SrCaCd2Sn2 (space group P3m1) by HSE06 → DOS within ~0.2 eV of E_F 0.065 states/eV per atom, polycrystalline shear modulus in the Voigt-Reuss-Hill approximation 31.71 GPa, Young's modulus (Voigt–Reuss–Hill average) 76.34 GPa, C11 93.69 GPa, C12 34.92 GPa, C13 20.79 GPa
Au₂SiSe₃ (space group Cmc2₁, No. 36) by HSE06 (remark: doubtful: it relaxed to a cell whose proportions differ from the given one's by over 8%) → volume per atom 30.2 Å³ per atom
Al₂RuTi₃ (space group P4/mmm, No. 123) by HSE06 → lowest zone-center optical phonon frequency (negative if imaginary) 61.24 cm^-1
Al₄NbEr (space group F4̄3m, No. 216) by r2SCAN → magnetic moment per atom 0.50 Bohr magnetons per atom
Ca4AuCu (space group I422), +1% biaxial strain in the (001) plane by PBEsol → lowest zone-center optical phonon frequency (negative if imaginary) -46.55 cm^-1
Zr₂BiKO₆ (space group P4mm, No. 99) by LDA → theoretical minimum direct energy gap 2.959 eV
Ag₂LaGeSi (space group I4mm, No. 107), (001)-plane biaxial strain: +2.4% by rev-vdW-DF2 → DOS within ~0.2 eV of E_F 0.284 states/eV per atom
InAuHf (space group F4̄3m, No. 216) by PBEsol (remark: doubtful) → low-frequency dielectric constant 24.6
Al₄Ga₂ZnY (space group P4/mmm, No. 123) by SCAN+rVV10 → DOS within ~0.2 eV of E_F 0.434 states/eV per atom
SnSi₁₃ (space group R3m, No. 160) by r2SCAN → volume per atom 21.1 Å³ per atom
Zn₂Cu₂CaBa (space group P3̄m1, No. 164) by r2SCAN → formation energy -0.14 eV/atom
ScY₂ZnN (space group P4/mmm, No. 123) by HSE06 (remark: doubtful: it includes the strain energy of another functional's geometry) → formation energy -0.95 eV/atom
Hf2RuSi2 (space group Immm) by PBEsol → DOS within ~0.2 eV of E_F 0.480 states/eV per atom, polycrystalline shear modulus in the Voigt-Reuss-Hill approximation 106.4 GPa, Young's modulus (Voigt–Reuss–Hill average) 269.1 GPa, ν_VRH 0.265, longitudinal acoustic velocity (polycrystalline average) 5.581 km s⁻¹, S-wave velocity of the polycrystalline material 3.157 km s⁻¹
Al₂Ga₂AsP₂Sb (space group Cmm2, No. 35) by HSE06 → highest zone-center phonon frequency of the computed cell 411.8 cm^-1, E_mix (ref. Ga₂Al₂As₃Sb and Ga₂Al₂P₃Sb, both Cmm2) 3.101 meV atom⁻¹
2H-Au by EAM (force field) (remark: without LO-TO splitting) → highest Γ-point phonon frequency 117 cm^-1
Pt₉NiMn₂ (space group P3̄m1, No. 164), (0001)-plane biaxial strain: +0.8% by PET-OMat-S (machine-learned potential) (remark: without LO-TO splitting) → highest Γ-point phonon frequency 203 cm^-1
AgYPbS₂Se (space group Cmcm, No. 63), in the BaYAgS₂Se lattice by AM05 → theoretical E_gap 1.16 eV
Mg3BN3 (space group P63/m), at 6 GPa by DSH → theoretical E_gap 3.88 eV
Cs₃PS₃ (space group R3m, No. 160), uniaxial strain ∥ [11̄00]: -0.75% by DD-RSH-CAM → theoretical minimum direct energy gap 4.431 eV
Al₅PSb₄ (space group I4̄, No. 82), (001)-plane biaxial strain: -2.4% by r2SCAN → lowest zone-center optical phonon frequency (negative if imaginary) 86.93 cm^-1, Tr(κ_L)/3 at 300 K 33.33 W/m·K, κ_L (⊥ c, 300 K) 32.48 W/m·K, c-axis phonon thermal conductivity κ_ph at T = 300 K 35.03 W/m·K, isotopically pure lattice thermal conductivity κ_pure at 300 K, averaged over x, y and z 34.01 W/m·K
MoSSe (space group Cm, No. 8), (100)-plane biaxial strain: +2.25% by rVV10 → theoretical minimum direct energy gap 1.004 eV
MoLaN₃ (space group Pmc2₁, No. 26) by HSE06 → lowest zone-center optical phonon frequency (negative if imaginary) 73.38 cm^-1
AlSc₅YN₇ (space group R3m, No. 160), uniaxial strain ∥ [11̄00]: -3%, transverse dimensions constant by BEEF-vdW (remark: doubtful: the gap is so narrow that the bands may be crossed or inverted) → theoretical minimum direct energy gap 0.880 eV
BaSbO₃ (space group R3̄, No. 148), (112̄0)-plane biaxial strain: -2.25% by r2SCAN (remark: doubtful: two programs disagree under PBEsol) → theoretical E_gap 1.08 eV [experiment: unstrained BaSbO3 (breathing-distorted cubic perovskite, Fm-3m): smallest direct gap = 2.54 eV (powder, 300 K, diffuse reflectance spectroscopy)]
ZnCN2 (space group R-3m) by PBEsol → polycrystalline shear modulus in the Voigt-Reuss-Hill approximation 32.37 GPa, Young's modulus (Voigt–Reuss–Hill average) 89.31 GPa, C11 157.7 GPa, C12 70.81 GPa, C13 86.79 GPa, C33 414.6 GPa
ScAl2N3 (space group P-6m2) by HSE06 → theoretical E_gap 3.71 eV
Zn4RhNi (space group I4/mmm) by HSE12s → lowest zone-center optical phonon frequency (negative if imaginary) 44.24 cm^-1
AlN (space group R3m), at 7.5 GPa by r2SCAN → volume per atom 10.1 Å³ per atom [experiment: AlN (P63mc) at ambient pressure: volume = 10.43 Å³/atom (diffraction)]
PtPd2Cu (space group P4/mmm) by r2SCAN → ρ_ab (phonon-limited, 300 K) 6.988 μΩ·cm, 300 K lattice-scattering resistivity along c 6.032 μΩ·cm, λ_ep 0.339, electron MFP at 300 K 14.04 nm
In3Ga (space group Pm-3m) by TM → formation energy 0.03 eV/atom
Cu₃BaO₄ (space group Cmmm, No. 65), uniaxial strain ∥ [001]: +4.5% by HSE06 (remark: doubtful) → maximum atom-resolved spin moment 0.645 μ_B
Nb₂PdS₄Se₂ (space group C2/m, No. 12), uniaxial strain ∥ [010]: +1% by rVV10 → DOS within ~0.2 eV of E_F 0.180 states/eV per atom, strain energy E_s 0.979 meV atom⁻¹, uniaxial stress (+ tensile, − compressive) 1.422 GPa